Calculated properties

As measured, Ni (Fm-3m) has an ordered moment of 0.62 μB (for Ni, neutron scattering).
Q: What does PBE+D2 give for nickel (Fm-3m)?
A: The N(E) within ~0.2 eV of E_F is 1.595 states/eV per atom, the average v_F is 2.981 10⁵ m/s, the spin polarization around the Fermi energy is -79.50 % and the max. atomic spin moment m_s is 0.703 μB.

Q: What does LAK give for α-zirconium?
A: The N(E) within ~0.2 eV of E_F is 0.750 states/eV per atom.

Task: estimate the DFT-PBE result for TiNbSi4 (Amm2) (uniaxially strained by +3% along [001]).
Answer: N(E) within ~0.2 eV of E_F 0.447 states/eV per atom

Q: What does PBE+SOC give for Ru3Pt (Pmm2) (uniaxially strained by +1.6% along [010])?
A: The N(E) within ~0.2 eV of E_F is 1.104 states/eV per atom and the average v_F is 3.752 10⁵ m/s.

Task: estimate the DFT (r2SCAN) result for CuCdGaO3 (P3m1) (P = 4 GPa) (remark: doubtful: the average over energy may be far from the value at the Fermi level itself, and can even change the other way).
Answer: N(E) within ~0.2 eV of E_F 0.639 states/eV per atom

Task: estimate the optB88-vdW result for CoPt2NiAl4 (I4mm).
Answer: N(E) within ~0.2 eV of E_F 0.432 states/eV per atom, spin polarization around the Fermi energy 7.90 % and max. atomic spin moment m_s 0.480 μB

Task: estimate the DFT (LDA) result for Cu6ZnGe (P-6m2).
Answer: N(E) within ~0.2 eV of E_F 0.297 states/eV per atom

Task: estimate the DFT (LDA) result for NbWS4 (Cm).
Answer: N(E) within ~0.2 eV of E_F 0.460 states/eV per atom